MnFePdPt (Pmm2, #25)
functional: DFT-PBEsol
remark: not the ground state
volume: 13.8 Å³/atom

8H-ZnS
functional: LAK
electron effective mass: 0.21 m_e
measured: ZnS (phase not stated): electron mass = 0.28 m_e (300 K)

GaAlBAs<sub>3</sub> (Cm, #8)
functional: rev-vdW-DF2
volume: 20.6 Å³/atom

ordered Ge<sub>0.1</sub>Si<sub>0.9</sub> (R3m, #160)
functional: DFT-PBEsol
electron effective mass: 0.26 m_e

rock-salt KF, ε<sub>biax</sub> = +2.4% in the (001) plane
functional: DFT (LDA)
energy relative to the unstrained cell: 4.892 meV/atom
mean in-plane stress, positive in tension: 2.196 GPa

ZnLu<sub>2</sub>O<sub>4</sub> (I4/mmm, #139)
functional: DFT-PBEsol
hole mass (harmonic mean over directions): 0.700 m_e

GaAl3AsSb3 (Cm), -2% biaxial strain in the (100) plane
functional: DFT (LDA)
electron effective mass: 0.08 m_e

LiZnH<sub>2</sub> (P4/mmm, #123)
functional: MACE-MPA-0 (machine-learned potential)
formation energy: -0.02 eV/atom

PtCo<sub>3</sub>GeSi<sub>3</sub> (Pm, #6), biaxially strained by +2.4% in the (001) plane, cell otherwise fixed
functional: DFT-PBEsol
density of states at the Fermi level: 0.382 states/eV per atom

GeGaSbS4 (I-4m2)
functional: DFT-PBE
density: 4.362 g/cm³
mean distance to the nearest neighbour: 2.565 Å
lattice constant a: 5.363 Å
lattice constant c: 10.39 Å
mean distance from the Ga site to its 6 nearest neighbours: 2.606 Å

MgZnS2 (P4/mmm), on the lattice of MgZnSe2
functional: optB88-vdW
remark: doubtful
density of states within about 0.2 eV of the Fermi level: 0.068 states/eV per atom

ZrTi4N5 (I4/m), -1% biaxial strain in the (001) plane
functional: GFN1-xTB (tight binding)
energy relative to the unstrained cell: 2.156 meV/atom
mean in-plane stress, positive in tension: -4.486 GPa

Ta<sub>2</sub>Nb<sub>2</sub>MoC<sub>5</sub> (R-3m, #166), ε<sub>biax</sub> = +3% in the (0001) plane
functional: PET-MAD-S 1.6 (machine-learned potential)
energy relative to the unstrained cell: 24.04 meV/atom
mean in-plane stress, positive in tension: 12.76 GPa

ordered W<sub>0.5</sub>Mo<sub>0.5</sub>Se<sub>2</sub>, sheet, +1.5% in-plane uniaxial strain perpendicular to the shortest lattice vector, other dimensions fixed
functional: DFT-PBEsol
energy relative to the unstrained cell: 2.476 meV/atom
uniaxial stress, positive in tension: 1.764 N/m

PdPtSn8 (C222), +3% uniaxial strain along [100], other dimensions held
functional: DFT-r2SCAN
mean distance to the nearest neighbour: 2.826 Å
shortest distance from Pd to its first shell of neighbours: 2.828 Å
longest distance from Pd to its first shell of neighbours: 2.842 Å

Na2TiMoO6 (R3), +1.5% biaxial strain in the (0001) plane
functional: HSEsol
calculated smallest direct gap: 3.311 eV

pseudobrookite-type MgTi<sub>2</sub>O<sub>5</sub>
functional: LAK
remark: doubtful: it includes the strain energy of another functional's geometry
formation energy: -3.35 eV/atom
measured: formation enthalpy = -2509 kJ/mol (298 K, NIST-JANAF thermochemical tables)

TiSiO<sub>4</sub> (Pnc2, #30), ε<sub>biax</sub> = -1% in the (001) plane
functional: DFT-r2SCAN
hole mass (harmonic mean over directions): 1.596 m_e

ordered Si<sub>0.5</sub>Sn<sub>0.5</sub> (R3m, #160), ε<sub>biax</sub> = -3% in the (0001) plane
functional: DFT-PBE
remark: doubtful
electron effective mass: 0.21 m_e

spinel ZnGa2O4 (Fd-3m)
functional: DFT-PBE
Poisson's ratio (Hill average): 0.301
longitudinal speed of sound in a polycrystal: 6.783 km/s
transverse speed of sound in a polycrystal: 3.618 km/s
elastic Debye temperature: 544.0 K

ordered W<sub>0.75</sub>Mo<sub>0.25</sub>Fe<sub>2</sub> (P3m1, #156)
functional: EAM (force field)
bulk modulus: 241 GPa

PtNi2 (C2/m)
functional: DFT-PBE
volume: 12.7 Å³/atom

ordered NbS<sub>1.5</sub>Se<sub>0.5</sub> (P3m1, #156)
functional: GFN1-xTB (tight binding)
remark: doubtful: it relaxed to a cell whose proportions differ from the given one's by over 8%
volume: 16.5 Å³/atom

ordered In<sub>0.5</sub>Al<sub>0.5</sub>As (Amm2, #38)
functional: DFT-PBEsol
volume: 20.5 Å³/atom

RhAl3 (R-3m)
functional: PET-OMat-S (machine-learned potential)
lowest optical phonon at the zone centre (negative if imaginary): 114.1 cm⁻¹

TaVO<sub>5</sub> (Pm, #6), external pressure of 6 GPa
functional: DFT (LDA)
longest distance from O to its first shell of neighbours: 2.050 Å
change in volume: -6.280 %

orthorhombic MgSiN<sub>2</sub>, +1.2% [010] uniaxial strain
functional: PBE+D3(BJ)
volume: 10.6 Å³/atom

CsCl-type ScRu, external pressure of 2 GPa
functional: DFT-PBEsol
lattice constant a: 3.156 Å
density: 7.711 g/cm³
mean distance to the nearest neighbour: 2.733 Å
shortest distance from Ru to its first shell of neighbours: 2.733 Å
longest distance from Ru to its first shell of neighbours: 2.733 Å
change in volume: -1.231 %
measured: ScRu (B2, Pm-3m) at ambient pressure: density = 7.4 g/cm³; ScRu (Pm-3m) at ambient pressure: a = 3.203 Å (experimental lattice constant quoted from earlier work)

BaSr<sub>2</sub>Mn<sub>2</sub>O<sub>7</sub> (I4/mmm, #139)
functional: DFT-r2SCAN
largest spin moment on one atom: 2.860 μB

Sr2ScTaO6 (P4/mmm)
functional: SevenNet-0 (machine-learned potential)
bulk modulus: 149 GPa

Ti2SiGe (P2/m), -1.5% biaxial strain in the (001) plane
functional: DFT-PBEsol
lattice constant a: 2.781 Å
lattice constant b: 3.715 Å
lattice constant c: 5.710 Å
density: 5.599 g/cm³
mean distance to the nearest neighbour: 2.587 Å
shortest distance from Si to its first shell of neighbours: 2.567 Å

GaInO<sub>3</sub> (R3c, #161)
functional: DFT-HSE06
calculated band gap: 3.40 eV
measured: GaInO3 (β-Ga2O3 type, C2/m): band gap = 3.3 eV (approximate)